{"formula": "MoRh₆Ga", "sg": "P4/mmm", "case": "uniaxial strain ε = -1.2% along [100]", "xc": "SevenNet-0 (machine-learned potential)", "atomic volume [Å³ per atom]": 14.5}
{"formula": "CdZn₃S₃Se", "sg": "Pmm2", "xc": "DFT-r2SCAN", "atomic volume [Å³ per atom]": 21.7}
{"formula": "simple cubic barium bismuthate", "case": "at p = 6 GPa", "xc": "OFR2", "atomic volume [Å³ per atom]": 15.8, "experiment": "BaBiO3 (C2/m) at ambient pressure: volume 16.51 Å³/atom (diffraction)"}
{"formula": "TaNbCo₂Si₄", "sg": "P-4m2", "xc": "PET-OMat-S (machine-learned potential)", "atomic volume [Å³ per atom]": 13.5}